Ba7Cu8HgSi16O48 (C2) by HSE06 -> formation energy -2.50 eV/atom
magnesium aluminate (P2_13) by r2SCAN -> density 3.60 g/cm³, energy above competing phases 34 meV/atom, cohesive energy 6.11 eV/atom; vs observed: MgAl2O4 (Fd-3m): cohesive energy 6.101 eV per atom; MgAl2O4 (spinel, Fd-3m): density 3.6 g/cm³ (298 K)
BaPtSi (I4_1md) by r2SCAN -> calculated band gap 0.00 eV
Pb2AlNbO6 (Fm-3m), (211) surface by r2SCAN -> surface energy 0.88 J/m2
RuSbS (P2_1/c), (11-1) surface by r2SCAN -> surface energy 1.27 J/m2
KMg2Al2SbTe4 (C2) by r²SCAN+rVV10 -> shear modulus 9 GPa, Young's modulus 24 GPa
Sc3Nb3Os8Sn2 (Pm-3m) by r²SCAN+rVV10 -> density 14.02 g/cm³, energy above competing phases 41 meV/atom, cohesive energy 7.13 eV/atom, states at Fermi level 0.08 per eV per atom
RbLi2Sc3O6 (P63/mmc) by r²SCAN+rVV10 -> formation energy -3.16 eV/atom
CrB-type tantalum monoboride, (041) surface by PBEsol -> work function 4.65 eV; vs observed: TaB (Cmcm): work function 2.9 eV
Sr3IrO6 (P21/c) by r²SCAN+rVV10 -> mean surface energy of the equilibrium shape 1.29 J/m², share of the equilibrium shape on its main form of face 22 %, elongation of the equilibrium shape 1.03, sphericity of the equilibrium shape 0.94, formation energy of a 5 nm particle -2.196 eV per atom
Ta8Au2C7 (P-3m1) by r2SCAN -> density 15.17 g/cm³, energy above competing phases 18 meV/atom, cohesive energy 7.85 eV/atom, states at Fermi level 0.33 per eV per atom
Pt6SnBi (P4mm), pH: 7 by a Pourbaix diagram (r²SCAN, with tabulated energies of ions and oxides) -> driving force to decompose in water at pH 7 and 1.23 V 1.54 eV per atom, share of its atoms other than O and H that dissolve or leave as gas at pH 7 and 1.23 V 0.00 %, volume of the solids with oxygen that it turns into at pH 7 and 1.23 V, over its own 1.9